Computed values

compound, symmetry, case, experiment, method, remark, result
YGaAl2N4, P3m1, -, -, r2SCAN, -, lowest optical phonon at the zone centre (negative if imaginary) 61.42 cm⁻¹
Ta5ZrC3Si3, Cm, -, -, SevenNet-0 (machine-learned potential), -, lowest optical phonon at the zone centre (negative if imaginary) 71.62 cm⁻¹
CrCS, "Pmn21, orthorhombic", -0.8% biaxial strain parallel to (001), -, PBEsol, -, lattice constant a 2.866 Å; lattice constant b 5.181 Å; lattice constant c 4.293 Å; density 5.004 g/cm³; mean distance to the nearest neighbour 1.797 Å; shortest distance from S to its first shell of neighbours 1.715 Å
BiO2, "P42/mnm, tetragonal", P = 2 GPa, "BiO2 (P21/m) at ambient pressure: volume = 23.80 Å³/atom (298 K, diffraction)", PBEsol, -, volume 15 Å³/atom
Ba2BiTaO6, "R-3, rhombohedral", +2% biaxial strain parallel to (0001), -, PET-OMAD-S (machine-learned potential), -, volume 16 Å³/atom
NiPt, "P3m1, trigonal", +0.8% biaxial strain parallel to (11-20), -, PET-OMat-S (machine-learned potential), -, volume 14 Å³/atom
SnSi4C5, P3m1, "+1.5% biaxial strain in the (11-20) plane, other dimensions held", -, MACE-MPA-0+D3(BJ) (machine-learned potential), without LO-TO splitting, highest zone-center phonon 809 cm-1
PbHgSe2, "P3m1, trigonal", -, -, PET-OMat-S+D3(BJ) (machine-learned potential), -, lowest optical phonon at the zone centre (negative if imaginary) 13.90 cm⁻¹